Simulation summary

formula  space group  case  observed  functional  remark  volume [Å³ per atom]
2H-aluminium phosphide  -  at p = 1.5 GPa  -  MACE-MPA-0 (machine-learned potential)  -  20.5
W2Fe21C6  Fm-3m, no. 225  -  -  PBE  -  9.9
Sc2AlN3  Immm  +1% biaxial strain in the (001) plane  -  PET-OMat-S (machine-learned potential)  -  10.8
In2Ga2As3Sb  Cm, no. 8  -  -  PBE  -  28.1
Hf2ZrNbO8  Amm2, no. 38  biaxial ε_∥ = +0.5%, (010) plane  -  PBEsol  -  10.8
W2Mo  Cmme, no. 67  biaxial ε_∥ = +3.6%, (001) plane  -  EAM (force field)  -  16.5
B3Al3N5P  P3m1, no. 156  -  -  PBEsol  -  9.3
CaAl2C2  P2/m, no. 10  -  -  MACE-MPA-0 (machine-learned potential)  -  14.7
TiVO4  P21/m, no. 11  biaxial ε_∥ = -4.5%, (100) plane  -  PBE  doubtful: the cell's symmetry or starting geometry may have kept it from a lower structure  15.7
ScAg4  I4/m, no. 87  -  volume 17.58 Å³/atom (diffraction)  LDA  -  16.6
CuAu-I ordered InGaAs2  P-4m2, no. 115  uniaxial [110] strain of +1.5%  -  PET-MAD-S 1.6 (machine-learned potential)  -  25.7
Zr3Mn2Ga6  Pmmn, no. 59  -  -  PBE  -  16.8
GaNbCS  R3m, no. 160  -  -  PET-OMat-S (machine-learned potential)  -  14.1
MgZn2O3  P3m1, no. 156  17% unlike-species pairs, P3m1 ordering  -  rigid-ion Morse (force field)  -  11.8
KBiTi2O6  P4/mmm, no. 123  at p = 2.5 GPa  -  PBEsol  -  11.6
Ca2ScNbO6  P4/mmm, no. 123  -  -  BLYP  -  13.5
WAlN2  P3m1, no. 156  biaxial ε_∥ = +1.2%, (0001) plane  -  PET-OMAD-S (machine-learned potential)  -  11.3
Hf2ZrTiO8  P-42m  -  -  PET-OMat-S (machine-learned potential)  -  11.0
AlNi  R-3m, no. 166  biaxial ε_∥ = +1.5%, (0001) plane  unstrained AlNi (Pm-3m): volume 11.96 Å³/atom (diffraction)  PBE  -  12.9
Sr3Ga  Fm-3m, no. 225  -  -  SevenNet-l3i5 (machine-learned potential)  -  37.4
TiWSe5  Pmn21, no. 31  at p = 2.5 GPa  -  PBE  -  28.9
La4Co3O10  I4/mmm  -  -  PBEsol  -  11.6
Ta2W2Mo  I4mm  +2% biaxial strain in the (001) plane  -  PBE  -  17.2
InGaPSb  R3m  -0.8% uniaxial strain along [0001]  -  PBE+D3(BJ)  -  27.4